rock-salt KCl (Fm-3m): theory against experiment

Electron mass. Calculations give 0.449 m_e with optB88-vdW, 0.448 m_e with PBE+SOC, 0.437 m_e with DFT-PBEsol, 0.499 m_e with GLLB-SC, 0.412 m_e with DFT (LDA), 0.448 m_e with r²SCAN+D4, 0.446 m_e with r²SCAN+D3(BJ), 0.446 m_e with PW91, 0.446 m_e with PBE+D3(BJ), 0.447 m_e with SCAN, 0.441 m_e with WC, 0.45 m_e with DFT-r2SCAN, 0.455 m_e with DFT-PBE and 0.45 m_e with r²SCAN+rVV10. In the lab it is 0.922 m_e (polaron mass, low temperature, cyclotron resonance).

Thermal expansion at 300 K. Calculations give 37.4 10⁻⁶/K with DFT-PBEsol, 29.59 10⁻⁶/K with DFT (LDA), 40.33 10⁻⁶/K with DFT-PBE and 40.18 10⁻⁶/K with PET-OMAD-S (machine-learned potential). Measurements give 35.7 10⁻⁶/K (273 K), 36.4 10⁻⁶/K (300 K, X-ray diffraction), 36.6 10⁻⁶/K (300 K) and 36 10⁻⁶/K (sylvite).

Shear modulus. Calculations give 10.4 GPa with DFT-r2SCAN, 9.8 GPa with PET-OMAD-S (machine-learned potential), 9.75 GPa with DFT-HSE06, 9.62 GPa with WC, 12 GPa with LAK, 9.74 GPa with PBE0, 11 GPa with r²SCAN+rVV10, 9.63 GPa with BEEF-vdW, 11.55 GPa with SevenNet-0+D3(BJ) (machine-learned potential), 6.65 GPa with SevenNet-0 (machine-learned potential), 9.26 GPa with DFT-PBE, 9.21 GPa with revPBE+D3, 10.01 GPa with DFT-PBEsol and 11.8 GPa with DFT (LDA). Experiment gives 9.4 GPa (295 K, Voigt-Reuss-Hill average of measured elastic constants), 9.44 GPa (rock salt, 295 K, Hill average from single-crystal elastic constants, ultrasonic pulse), 9.47 GPa (300 K) and 10 GPa (cubic, 293 K, polycrystal average from single-crystal data).

Cohesive energy. Calculations give 3.387 eV/atom with AFQMC, 3.15 eV/atom with DFT-PBE, 3.31 eV/atom with DFT-r2SCAN, 3.41 eV/atom with r²SCAN+rVV10, 3.384 eV/atom with AFQMC on cohesion (with the RPA's size correction) and 3.35 eV/atom with diffusion Monte Carlo on cohesion (with LDA's fixed nodes). Experiment gives 3.24 eV per atom.

Lattice constant a. Calculations give 6.291 Å with MS2, 6.346 Å with vdW-DF2, 6.382 Å with DFT-PBE, 6.076 Å with DFT (LDA), 6.436 Å with BEEF-vdW, 6.24 Å with HSEsol, 6.264 Å with PBE+D3, 6.246 Å with r²SCAN-L, 6.29 Å with DFT-r2SCAN, 6.344 Å with DFT-HSE06, 6.247 Å with DFT-PBEsol, 6.34 Å with PBE0, 6.248 Å with optB88-vdW and 6.269 Å with r²SCAN+D4. Measurements give 6.23 Å (rock-salt, extrapolated to 0 K) and 6.291 Å (rock salt).

Highest zone-center phonon (calculated without LO-TO splitting). Calculations give 147 cm⁻¹ with PET-MAD, harmonic, on a structure that the potential relaxed and DFT didn't, 134.8 cm⁻¹ with PET-OMAD-S (machine-learned potential), 131 cm⁻¹ with PBE0, 146.9 cm⁻¹ with PET-MAD-S 1.6 (machine-learned potential), 131 cm⁻¹ with DFT-HSE06, 139.2 cm⁻¹ with DFT-PBEsol, 136 cm⁻¹ with PET-OMAD, harmonic, on a structure that the potential relaxed and DFT didn't, 147.3 cm⁻¹ with DFT-r2SCAN, 104.9 cm⁻¹ with RPBE, 119 cm⁻¹ with CHGNet 0.3.0 (machine-learned potential), 162.4 cm⁻¹ with DFT (LDA), 126.4 cm⁻¹ with DFT-PBE, 152 cm⁻¹ with vdW-DF3-opt2 and 148.7 cm⁻¹ with r²SCAN+D4. Measurements give 145.4 cm⁻¹.